According to MS2, the (010) face of In3P2As (Imm2, no. 44) (12.8 Å thick layer) has a CBM depth below vacuum of 4.17 eV. At the PBE+D3(BJ) level, the (100) face of CuSbS2 (Pnma, no. 62) (15.0 Å thick layer) shows a CBM depth below vacuum of 4.78 eV. Experimentally, CuSbS2 (Pnma) has an electron affinity of 3.43 eV (XPS). At the PBE+D3(BJ) level, HfI4 (P2/c) shows a formation energy from the elements of -1.24 eV atom⁻¹. Experiment gives HfI4 (C2/c) a formation enthalpy of -493.7 kJ/mol (298.15 K). According to DFT-PBEsol, Sn2SiGe3N8 (Pm) has an energy of mixing ΔE_mix (reference states: Sn3Ge3N8 and Si3Ge3N8, both in space group P-6) of 50.93 meV atom⁻¹. According to DFT-PBEsol, HfMoWTiO8 (Pm) has a density of 7.746 g/cm³, a mean distance to the closest neighbouring atom of 1.975 Å, a unit cell dimension a of 4.777 Å, a cell length b of 2.970 Å, a unit-cell parameter c of 9.584 Å and a lattice parameter β (conventional cell) of 91.36 degrees. According to HSE03, the (10-10) face of Pb3S2Se (P-3m1, no. 164) (14.6 Å thick layer) has a theoretical direct band gap of 1.111 eV. According to DFT-PBE, YTaO4 (C2/m, no. 12) has a formation energy from the elements of -3.23 eV atom⁻¹. In the lab, YTaO4 (M' monoclinic, P2/c) shows a formation enthalpy of -2067 kJ/mol, or -3.571 eV/atom (powder, 298 K, oxide melt solution calorimetry with literature oxide enthalpies). According to vdW-DF-cx, Li3Al2GaO6 (C2/m) has an average volume per atom of 8.6 Å³/atom. According to DFT-PBE, the (10-10) face of anti-CdI2-type Ag2F (12.7 Å thick layer) has an electron work function of 5.09 eV. At the DFT-PBEsol level, Cl_S (site 2 of 3) in 6H-ZnS (Cl doping level: 16.7%) shows a unit cell dimension a of 3.785 Å, a unit-cell parameter c of 19.50 Å, an average distance from the dopant site to its 4 nearest neighbors of 2.620 Å and a ΔV/V (per-atom volumes) of 5.033 %. At the DFT-PBEsol level, ordered Hf0.5Zr0.25Ti0.25O2 (I-4, no. 82) shows a formation energy from the elements of -3.49 eV atom⁻¹. According to PET-OMAD-S (machine-learned potential), the (100) face of VW (Cmmm, no. 65) (7.7 Å thick layer) has a surface energy γ of 3.59 J/m². According to PET-OMat-S (machine-learned potential), ordered In0.2Al0.5Ga0.3Sb (Pm, no. 6) has a G_H of 24.89 GPa, a polycrystalline Young's modulus (Hill) of 62.64 GPa, a highest Γ-point phonon frequency of the simulation cell of 310.2 cm^-1, an energy of mixing ΔE_mix (reference states: InGa4Sb5 and InAl4Sb5, both in space group R3m) of 1.196 meV atom⁻¹, a Poisson's ratio (Hill) of 0.258 and a theoretical Vickers hardness (H_v, empirical model) of 3.759 GPa. According to DFT-PBEsol, the (001) face of B1 PbS (8.9 Å thick layer) has a surface energy γ of 0.31 J/m². At the PET-MAD-S 1.6 (machine-learned potential) level, Al5GaAs6 (P31m, no. 157) shows an average volume per atom of 22.9 Å³/atom. At the DFT-PBE level, C-type Lu2Si2O7 shows an average volume per atom of 12.7 Å³/atom. When it is measured, the volume is 12.51 Å³/atom (293 K, diffraction). At the DFT-r2SCAN level, the (11-20) face of CuPt-ordered GaP0.5As0.5 (7.8 Å thick layer) shows a CBM depth below vacuum of 4.00 eV. At the DFT (LDA) level, the (100) face of ordered GaP0.8As0.2 (Imm2, no. 44) (7.9 Å thick layer) shows a CBM depth below vacuum of 4.23 eV. At the DFT-PBE level, the (110) surface of rock-salt HfN (Fm-3m) (12.8 Å film) shows a mean distance to the closest neighbouring atom of 2.213 Å, a slab thickness d between the centres of the outermost atoms of 11.08 Å and a smallest interatomic separation of 2.142 Å. At the DFT-PBE level, the (100) face of W2Mo (C2/m, no. 12) (9.5 Å thick layer) shows an electron work function of 4.05 eV. At the DFT-PBEsol level, the (010) face of C54 TiSi2 (Fddd, no. 70) (6.1 Å thick layer) shows an electron work function of 4.74 eV. Experiment gives TiSi2 (Fddd) a work function of 3.95 eV. According to RPBE+D3, the (110) face of zincblende CdO (9.1 Å thick layer) has a valence band maximum below the vacuum level of 5.52 eV. At the rigid-ion Morse (force field) level, the (100) surface of SiGeO4 (Cmmm) (12.3 Å film) shows a surface energy γ of 1.97 J/m². According to DFT-PBE, the (110) face of FeNi2Zn (Pmmm, no. 47) (4.1 Å thick layer) has an electron work function of 4.29 eV.